Crystal  Symmetry  Method  Result  expt.
CoScSi2  No. 63  a learned potential  energy above this crystal of the lowest-lying other polymorph found in a search (ML potential only, both structures optimized) -69 meV atom⁻¹  -
YRh2Si  R-3m  DFT-PBE  enthalpy of formation -1.02 eV per atom  -
CrMnN2  No. 122  r2SCAN+rVV10  magnetization M 0.00 μ_B/atom  -
Ga4Sc  No. 74  DFT-r2SCAN  atomic volume 17.1 Å³/atom  -
Cs2MgCrCl6  C2/m  r2SCAN+U+rVV10  density 3.35 g/cc; energy relative to competing phases 6 meV atom⁻¹  -
AgAsBrP3  No. 4  DFT-HSE06  computed E_g (direct) 1.19 eV  -
Ca2Hf7O16  No. 148  DFT-r2SCAN  atomic volume 12.2 Å³/atom  volume 12.21 Å³/atom (diffraction)
MnFe2SiN4  Pmn21  DFT-r2SCAN  density 4.74 g/cc; energy relative to competing phases 32 meV atom⁻¹; cohesive energy per atom 5.10 eV per atom  -
Ge2SeS  R3m  r2SCAN+rVV10  enthalpy of formation -0.19 eV per atom  -
Mn2PdF6  P-31m  r2SCAN+U  magnetization M 0.89 μ_B/atom  -
Au2GdLuSi2  No. 187  DFT-r2SCAN  magnetization M 0.00 μ_B/atom  -
GeK2Li2S4  No. 13  DFT-HSE06  computed E_g (direct) 4.03 eV; density 2.34 g/cc  -
Ti2O3  Immm  r2SCAN+U+rVV10  atomic volume 11.2 Å³/atom  Ti2O3 (R-3c): volume 10.53 Å³/atom (diffraction)
AgF8HgNa4  No. 65  DFT-r2SCAN  enthalpy of formation -2.26 eV per atom  -
BHNi2  No. 140  DFT-r2SCAN  magnetization M 0.00 μ_B/atom  -
HfNi6Ti  No. 194  DFT-r2SCAN  enthalpy of formation -0.46 eV per atom  -
Be2F6Sr  No. 140  DFT-HSE06  atomic volume 12.4 Å³/atom  -
CaCl2·6H2O  P321  r2SCAN+D3  enthalpy of formation -1.33 eV per atom  formation enthalpy -1.2868 eV/atom (single crystal, 298 K)
AsBaKPd  No. 62  DFT-HSE06  computed band gap E_g 0.72 eV  -
BaY2S4  Pnma  DFT-HSE06  magnetization M 0.00 μ_B/atom  -
VOF  Pmn21  r2SCANh  atomic volume 10.9 Å³/atom  -
InPd2Sr2  No. 15  DFT-r2SCAN  density 6.50 g/cc; energy relative to competing phases -36 meV atom⁻¹; cohesive energy per atom 3.55 eV per atom; N(E_F) 0.31 per eV per atom  -
Hf2O5Pb  No. 12  DD-RSH-CAM with spin-orbit coupling  computed band gap E_g 4.11 eV  -
CdCr2O7  R-3c  r2SCAN+U  magnetization M 0.00 μ_B/atom  -